Benchmark for Ce3Si2S8I (C2/c)

Band gap. Measurements give 2.92 eV (monoclinic). Calculations give 0.94 eV with r2SCAN and 3.54 eV with HSE06.

Volume. Measurements give 24.08 Å³/atom (diffraction). Calculations give 24.54 Å³/atom with r2SCAN.

Density. In the lab it is 4.201 g/cm³ (monoclinic, calculated from X-ray cell). Calculations give 4.16 g/cm³ with r2SCAN.